Calculated properties

At the HSE06 level, In₃B₂NAs₄ [R3m, No. 160] shows a calculated band gap of 0.0 eV.
According to r2SCAN+D3(BJ), KGaGeS₄ [I4̄, No. 82] has a calculated band gap of 3.4 eV.
At the LDA (VWN) level, LuGaO3 [R32] shows a calculated band gap of 3.0 eV.
According to LDA (VWN), Ni₃PtAl₄ [Pmmm, No. 47] has a calculated band gap of 0.0 eV.
Experiment gives Al1.5Ga0.5O3 (alloy, R-3c) a band gap of 7.88 eV (film, XPS energy-loss onset). According to HSE06, ordered Al₁.₅Ga₀.₅O₃ [Pc, No. 7] has a calculated band gap of 6.4 eV.
At the evGW0@r2SCAN level, ordered ZnS₀.₂₅Te₀.₇₅ [R3m, No. 160] shows a calculated band gap of 1.7 eV.
At the PBEsol level, wolframite InNbO₄ shows a calculated band gap of 3.2 eV.
According to r2SCANh, stannite-type CuZn₂InS₄ has a calculated band gap of 1.9 eV.
According to HSE06, Ti₃S₄Te₂ [P3̄m1, No. 164] has a calculated band gap of 0.0 eV.
At the HISS level, ScLaPt₂Al₂ [P3̄m1, No. 164] (at 8 gigapascals) shows a calculated band gap of 0.0 eV.
At the optB88-vdW level, CdIn₂SiAs₃P [Cm, No. 8] shows a calculated band gap of 0.3 eV.
At the HSE06 level, Ir3Au [R-3m] (+2% biaxial strain in the (0001) plane) shows a calculated band gap of 0.0 eV.
Measurements on InP0.4As0.6 (alloy, F-43m) find a band gap of 0.79 eV (film, 77 K, photoluminescence). According to HSE06, ordered InP₀.₄As₀.₆ [Cm, No. 8] (at 6 gigapascals) has a calculated band gap of 1.2 eV.
According to r2SCAN+SOC, ordered In₀.₈Al₀.₂Sb [R3m, No. 160] (remark: doubtful: the gap is so narrow that the bands may be crossed or inverted) has a calculated band gap of 0.1 eV.
At the HISS+SOC level, Rb₃RhH₆ [Fm3̄m, No. 225] (-0.8% strain applied along the [110] axis) shows a calculated band gap of 5.2 eV.
According to DD-RSH-CAM, Cs₄OBrI [I4mm, No. 107] has a calculated band gap of 3.8 eV.
Measurements on Na3Sb (P63/mmc) find a band gap of 1.1 eV (α). At the GW (G0W0 from HSE06) level, hexagonal Na₃Sb shows a calculated band gap of 1.4 eV.
According to HISS, inverse Heusler Fe₂CoSi [F4̄3m, No. 216] has a calculated band gap of 0.0 eV.
At the TPSS level, Na₂Te₅ [C2/m, No. 12] (remark: doubtful: the gap is so narrow that the bands may be crossed or inverted) shows a calculated band gap of 0.0 eV.
At the DSH level, Sc2InAlN4 [Pm] (+2% uniaxial strain along [010]) shows a calculated band gap of 3.1 eV.
Experimentally, unstrained SnS2 (4-layer polytype, P63mc) has a band gap of 2.22 eV (optical absorption). At the HISS+SOC level, 4H-SnS2 [P63mc] (+1.5% shear strain between [1-100] and [11-20]) shows a calculated band gap of 2.5 eV.
According to MS-B86bl, BaSrGa [F-43m] has a calculated band gap of 0.0 eV.
At the HSE06 level, KGaTe₂ [I4̄2d, No. 122] shows a calculated band gap of 2.2 eV.
According to HSE06, MgCd₂HgS₄ [I4̄2m, No. 121] (+1% (001) biaxial strain, out-of-plane dimension fixed) has a calculated band gap of 2.1 eV.
According to PBEsol, Sn₂Zn₃O₅ [R3m, No. 160] has a calculated band gap of 0.0 eV.
Experiment gives unstrained CaO (NaCl type, Fm-3m) a band gap of 7.0 eV (approximate value). At the DD-RSH-CAM level, rock-salt CaO [Fm3̄m, No. 225] (+0.8% biaxial strain parallel to (111)) shows a calculated band gap of 7.1 eV.
According to mBEEF, Zr₂PtPdAl₂ [P6̄m2, No. 187] (lattice fixed to that of Zr₂PtPdGa₂) has a calculated band gap of 0.0 eV.
At the HISS level, ScZrRhCu [F4̄3m, No. 216] (+0.75% biaxial strain parallel to (001)) shows a calculated band gap of 0.0 eV.
At the LDA level, Mg₄Pt₂InAl [P6̄m2, No. 187] shows a calculated band gap of 0.0 eV.
At the BLYP level, Zr₂WRh [P4/mmm, No. 123] shows a calculated band gap of 0.0 eV.
At the HSE06 level, MgAs2S6 [C2/m] (remark: doubtful: the k-points may have missed a band edge, or a crossing of bands) shows a calculated band gap of 0.2 eV.
At the LDA level, SrZrAg₂Zn₂ [P3̄m1, No. 164] shows a calculated band gap of 0.0 eV.